DFT results

ZnSe [No. 186], lattice fixed to that of ZnS
functional: TPSS
calculated band gap: 2.09 eV
measured: ZnSe (P63mc): band gap = 2.87 eV (at 15 K, by transmission spectroscopy, on a single crystal)

ordered GeS₀.₅Se₀.₅ [No. 11]
functional: HSE06@PBE
calculated band gap: 1.42 eV
measured: GeS0.5Se0.5 (alloy, Pnma): band gap = 1.28 eV (optical absorption)

HfSnO₄ [No. 115], at 5 GPa
functional: GGA-PBEsol
calculated band gap: 1.98 eV

R-Nb₂O₅, uniaxial strain ∥ [100]: +2%
functional: GW (G0W0@PBE)
calculated band gap: 3.53 eV
measured: unstrained Nb2O5 (phase not stated): band gap = 3.4 eV (approximate)